Simulation summary

With HSE06@PBE, we obtain for Hf1 Se4 Zr1 (space group P21/m) a calculated minimum vertical band gap of 1.543 eV.

Calculations on a freestanding sheet of Ga1 In1 S1 Se1 (space group P3m1) (1 layer) with LDA yield a calculated minimum vertical band gap of 1.181 eV.

With LDA, we obtain for the Be1 Te1 (110) surface (space group F-43m) (9.9 Å film) a calculated minimum vertical band gap of 2.461 eV. Experiment gives bulk Be1 Te1 (F-43m) a smallest direct gap of 4.2 eV.

Calculations on the In1 Se1 (001) surface (space group Pnnm) (10.3 Å film) with PBEsol yield a calculated minimum vertical band gap of 0.636 eV. Experimentally, bulk In1 Se1 (rhombohedral, R3m) has a smallest direct gap of 1.35 eV.

Calculations on the Na4 S1 Se1 (101) surface (space group P4/mmm) (15.3 Å film) with r2SCAN yield a calculated minimum vertical band gap of 2.814 eV.

Calculations on MgO (space group Fm-3m) with r2SCAN+D4 yield a calculated minimum vertical band gap of 5.661 eV. Experimentally, MgO (Fm-3m) has a band gap of 7.8 eV (direct).

With PBEsol, we obtain for the Hf1 O4 Zr1 (110) surface (space group I41/a) (3.6 Å film) a calculated minimum vertical band gap of 3.706 eV.

With HSE06@PBE, we obtain for a (110) film of PbSe (about 13 Å thick) a calculated minimum vertical band gap of 1.393 eV.

Calculations on the (100) surface of stishovite (SiO2) (space group P42/mnm) (6.3 Å film) with HSE06@PBE yield a calculated minimum vertical band gap of 6.674 eV. As measured, bulk SiO2 (P42/mnm) has an optical gap of 8.75 eV (single crystal, 290 K, optical absorption threshold).

Calculations on a freestanding sheet of β-ZrNI (1 layer) with optB88-vdW yield a calculated minimum vertical band gap of 1.861 eV.

With HSE06@PBE, we obtain for the S1 Se2 Te1 Zn4 (100) surface (space group I-42m) (8.5 Å film) a calculated minimum vertical band gap of 1.331 eV.

Calculations on the (11-20) surface of SiC (space group P-6m2) (6.2 Å film) with HSE03 yield a calculated minimum vertical band gap of 1.367 eV. In experiments on bulk SiC (cubic, F-43m), the smallest direct gap is 6.0 eV (300 K).

With HSE06@PBE, we obtain for a (001) film of ZrO2 (about 8 Å thick) a calculated minimum vertical band gap of 4.995 eV.

Calculations on the (110) surface of TiSnSe4 (space group Imma) (5.2 Å film) with PBEsol yield a calculated minimum vertical band gap of 0.621 eV.

With SCAN, we obtain for the Cd1 Se5 Zn4 (11-20) surface (space group R3m) (6.1 Å film) a calculated minimum vertical band gap of 2.218 eV. When Cd0.2Zn0.8Se (alloy, zincblende, F-43m) is measured, the band gap is 2.37 eV (film, 300 K, spectroscopic ellipsometry).

With r2SCAN, we obtain for the S2 Zr1 (001) surface (space group P21/c) (12.4 Å film) a calculated minimum vertical band gap of 1.443 eV.

With HSE06@PBE, we obtain for Cl2 Ga1 (space group Pnna) a calculated minimum vertical band gap of 4.586 eV.

With optB88-vdW, we obtain for a freestanding sheet of Ba1 Cl1 P1 Sn1 (space group R3m) (2 layers) (remark: doubtful: the gap is so narrow that the bands may be crossed or inverted) a calculated minimum vertical band gap of 0.079 eV.

With HSE06@PBE, we obtain for the Cd2 Se1 Te1 (11-20) surface (space group R3m) (8.9 Å film) a calculated minimum vertical band gap of 2.042 eV.

With HSE06, we obtain for the (001) surface of ZrTiO4 (space group P2/c) (10.2 Å film) a calculated minimum vertical band gap of 3.881 eV. Experiment gives bulk ZrTiO4 (alloy, Pbcn) a band gap of 3.65 eV (diffuse reflectance at room temperature).

With HSE06@PBE, we obtain for Mo1 Te4 W1 (space group Pmmn) a calculated minimum vertical band gap of 1.285 eV.

With HSE06@PBE, we obtain for the rhombohedral CsGeCl3 (11-20) surface (3.9 Å film) a calculated minimum vertical band gap of 4.347 eV.

Calculations on Ga1 In1 O3 (space group R-3) with HSE06@PBE yield a calculated minimum vertical band gap of 3.715 eV. Experiment gives Ga1 In1 O3 (β-Ga2O3 type, C2/m) a band gap of 3.3 eV (approximate).

Calculations on the Ga1 Sb1 (110) surface (4.4 Å film) with TPSS yield a calculated minimum vertical band gap of 1.324 eV. When bulk Ga1 Sb1 (zincblende, F-43m) is measured, the band gap is 0.81 eV (4 K).